Simulation summary

[MACE-MPA-0 (machine-learned potential)] NiSiO3 in R-3, -2.25% uniaxial strain along [0001]: softest optical mode frequency at q = 0 (negative if unstable) = 170.7 cm^-1
[GAM] MgZnSi in F-43m, on the lattice of MgZnGa (remark: without LO-TO splitting): ω_max(Γ) = 192 cm^-1
[hybrid DFT (HSE06)] In3Ga2Al2As7 in R3m: calculated direct band gap = 0.796 eV
[DFT-PBEsol] MgGa2SeSTe2 in P1: mean atomic volume = 27.4 Å3/atom
[OFR2] L10 NbIr, -1.5% uniaxial strain along [100]: mean atomic volume = 15.5 Å3/atom; vs measured: unstrained NbIr (P4/mmm): volume = 15.67 Å³/atom (diffraction)
[r2SCAN+SOC] SrMgZn2 in Amm2: mean density of states in a window of roughly ±0.2 eV centred on EF = 0.506 states/eV per atom, ⟨vF⟩ = 6.120 10⁵ m/s
[DFT (r2SCAN)] MgV2O6 in C2/m, -2.4% biaxial strain in the (010) plane: calculated direct band gap = 3.089 eV
[DFT-PBEsol] CdHgSTe in Cm: formation energy from the elements = -0.31 eV/atom
[hybrid DFT (HSE06)] ordered Sn0.8Ge0.2Se in R-3m (remark: doubtful: it includes the strain energy of another functional's geometry): formation energy from the elements = -0.33 eV/atom
[DFT (LDA)] CsBaBr3 in I4/mcm: softest optical mode frequency at q = 0 (negative if unstable) = -31.00 cm^-1
[hybrid DFT (HSE06)] ordered Sn0.5Si2.5Pb in Cm: formation energy from the elements = 0.27 eV/atom
[DFT (r2SCAN)] TaNbGe in I4mm: (ρλ)_ab = 16.71 10⁻¹⁶ Ω m², c-axis resistivity scaling figure of merit (ρ0λ) = 9.924 10⁻¹⁶ Ω m²
[DFT-PBEsol] V3In in Pm-3n: softest optical mode frequency at q = 0 (negative if unstable) = 76.15 cm^-1
[r2SCAN+D4] Cs2RbKI4 in Cmmm: mean atomic volume = 53.1 Å3/atom
[MACE-MPA-0 (machine-learned potential)] TiMoCN in Pmm2: Hill-averaged shear modulus GH = 119.0 GPa, polycrystalline Young's modulus (Hill) = 318.5 GPa, Poisson's ratio from the Hill-averaged bulk and shear moduli = 0.338, polycrystalline longitudinal elastic wave velocity vl = 8.346 km/s, aggregate shear-wave velocity VS = 4.130 km/s, Debye temperature from elastic wave velocities = 638.5 K
[DFT-PBEsol] AuIn2 in Fm-3m, -1.6% uniaxial strain along [111]: mean density of states in a window of roughly ±0.2 eV centred on EF = 0.343 states/eV per atom, ⟨vF⟩ = 11.54 10⁵ m/s, E_strain = 0.857 meV/atom, tension-positive uniaxial stress = -1.006 GPa